Calculated properties

K4CoO4 (space group P42/nmc, tetragonal) | r²SCAN+U | occupation n_3p per K atom: 6.0 | centroid of the occupied K 3p PDOS (E_VBM = 0): -12.73 eV | occupation n_3d per Co atom: 6.7 | centroid of the occupied Co 3d PDOS (E_VBM = 0): -4.70 eV | occupation n_2p per O atom: 5.2 | centroid of the occupied O 2p PDOS (E_VBM = 0): -1.40 eV
Gd2YMg3RhIr2 (space group Amm2, orthorhombic) | r²SCAN | Gd 5d contribution to N(E_F) in states per eV per Gd atom: 0.58 | Gd 4f contribution to N(E_F) in states per eV per Gd atom: 0.033 | Y 4d contribution to N(E_F) in states per eV per Y atom: 0.57 | Rh 4d contribution to N(E_F) in states per eV per Rh atom: 0.22 | Ir 5d contribution to N(E_F) in states per eV per Ir atom: 0.29
C8H23Cl2N3V (space group Cc, monoclinic) | r²SCAN+rVV10 | splitting between the top valence band and the next same-spin band: 0.00 eV | energy offset to the valence-band maximum of the other spin channel: 1.73 eV
Pd3Pt3In2 (space group Pmmm) | r²SCAN | free-carrier plasma frequency: 4.81 eV | Fermi-surface rms average of v_F: 4.39 ×10⁵ m/s | λ × ρ_0: 10.8 ×10⁻¹⁶ Ω m² | plasma frequency along the direction where it is lowest: 4.56 eV | maximum plasma frequency: 4.95 eV | best-axis ρλ: 10.4 ×10⁻¹⁶ Ω m²
La4RuCd (space group F-43m) | r²SCAN | volume per atom: 29.9 Å³/atom
Rb5CuAs2 (space group P63/mmc, hexagonal) | r²SCAN+rVV10 | average QTAIM atomic volume of Rb: 32.3 Å^3 | average QTAIM atomic volume of Cu: 26.5 Å^3 | average QTAIM atomic volume of As: 51.0 Å^3
YRh2Au (space group P4/mmm, tetragonal) | r²SCAN | occupation n_4d per Y atom: 2.2 | normalized first moment of the occupied Y 4d projected density of states about E_F: -2.77 eV | occupation n_4d per Rh atom: 8.4 | normalized first moment of the occupied Rh 4d projected density of states about E_F: -1.89 eV | occupation n_5d per Au atom: 9.5 | normalized first moment of the occupied Au 5d projected density of states about E_F: -4.83 eV
Ag3PdF7 (space group Cm) | r²SCAN | volume per atom: 14.0 Å³/atom
Ca3Pt3Si (space group C2/m, monoclinic) | r²SCAN | CIELAB lightness: 74 | CIELAB a* (+ red, − green): 2 | b*: 4 | chroma (C*_ab): 4
Na5AuO2Se (space group P4/mmm, tetragonal) | r²SCAN | mean net atomic charge of Na from Bader analysis: 0.85 e | mean net atomic charge of Au from Bader analysis: 0.04 e | mean net atomic charge of O from Bader analysis: -1.31 e | mean net atomic charge of Se from Bader analysis: -1.64 e
BaCa2Au3 (space group Cmmm) | r²SCAN | modulus of the calcium nuclear quadrupole coupling e²Qq/h: 0.867 MHz | highest ν_NQR(Ca): 0.183 MHz
Sc2GeTe (space group R3m) | r²SCAN | nearest-neighbour Sc–Ge distance: 2.71 Å | nearest-neighbour Sc–Te distance: 3.01 Å
Sc3Ru5Si2 (space group P4/mbm, tetragonal) | r²SCAN | reflectance dip wavelength: 670 nm | reflectivity at the dip: 40 %
CmSb3O9 (space group Cmcm, orthorhombic) | r²SCAN | electron density-of-states effective mass: 0.34 m0 | conduction band effective density of states N_c at 300 K: 4.9e+18 cm⁻³ | gap to the next-higher conduction band in the same spin channel: 1.21 eV | hole mass: 2.4 m0 | hole DOS effective mass: 3.7 m0 | N_V (300 K): 1.8e+20 cm⁻³
francisite (BiCu3O2(SeO3)2Cl) | r²SCAN+U+rVV10 | volume per atom: 14.6 Å³/atom; vs lab value: volume 14.73 Å³/atom (diffraction)
Rh5Ga2Ge (space group Pbam, orthorhombic) | r²SCAN | electric field gradient (EFG) V_zz at gallium nuclei: 5.46 ×10²¹ V/m² | Ga-site field-gradient asymmetry parameter: 0.09 | modulus of the gallium nuclear quadrupole coupling e²Qq/h: 22.6 MHz | highest ν_NQR(Ga): 11.3 MHz | electric field gradient (EFG) V_zz at germanium nuclei: 6.33 ×10²¹ V/m² | Ge-site field-gradient asymmetry parameter: 0.35
NaNiPuSe3 (space group Cmcm, orthorhombic) | r²SCAN | ΔH_f: -1.24 eV per atom
C9H14ClNO6 (space group C2/c) | r²SCAN+rVV10 | electric field gradient (EFG) V_zz at nitrogen nuclei: 2.48 ×10²¹ V/m² | N-site field-gradient asymmetry parameter: 0.36 | modulus of the nitrogen nuclear quadrupole coupling e²Qq/h: 1.23 MHz | highest ν_NQR(N): 1.03 MHz | electric field gradient (EFG) V_zz at chlorine nuclei: -3.71 ×10²¹ V/m² | Cl-site field-gradient asymmetry parameter: 0.68
Ag7Zn5 (space group C2/m, monoclinic) | r²SCAN | ε_2^inter(0.5 eV): 130 | ε_2^inter(0.75 eV): 59 | ε_2^inter(1 eV): 31 | ε_2^inter(1.25 eV): 16 | ε_2^inter(1.5 eV): 9.9 | ε_2^inter(2 eV): 8.5
V2P2O7 (space group C2/m, monoclinic) | r²SCAN+U | elastic stiffness constant C11: 271 GPa | elastic stiffness constant C12: 65.0 GPa | elastic stiffness constant C13: 98.7 GPa | elastic stiffness constant C22: 193 GPa | elastic stiffness constant C23: 125 GPa | elastic stiffness constant C33: 196 GPa
Sc2ZrP2 (space group P4/mbm, tetragonal) | r²SCAN | Sc 3d contribution to N(E_F) in states per eV per Sc atom: 0.76 | Zr 4d contribution to N(E_F) in states per eV per Zr atom: 1.00 | P 3p contribution to N(E_F) in states per eV per P atom: 0.067
BaCrSbO6 (space group P312) | r²SCAN+U | linear pressure coefficient of E_g: 5.4 meV/GPa | theoretical V(dE_g/dV): -0.46 eV | theoretical logarithmic volume derivative of the minimum direct bandgap: -0.61 eV | d ln μ/d ln V of the magnetic moment μ: 0.50 | bulk modulus: 85.1 GPa
CaCoPdSi2 (space group I-4m2, tetragonal) | r²SCAN | occupation n_3d per Co atom: 7.9 | normalized first moment of the occupied Co 3d projected density of states about E_F: -2.04 eV | occupation n_4d per Pd atom: 9.3 | normalized first moment of the occupied Pd 4d projected density of states about E_F: -4.38 eV | occupation n_3p per Si atom: 3.2 | normalized first moment of the occupied Si 3p projected density of states about E_F: -3.41 eV
Ti8GeSi7 (space group P-1) | r²SCAN | average QTAIM atomic volume of Ti: 10.7 Å^3 | average QTAIM atomic volume of Ge: 19.8 Å^3 | average QTAIM atomic volume of Si: 19.0 Å^3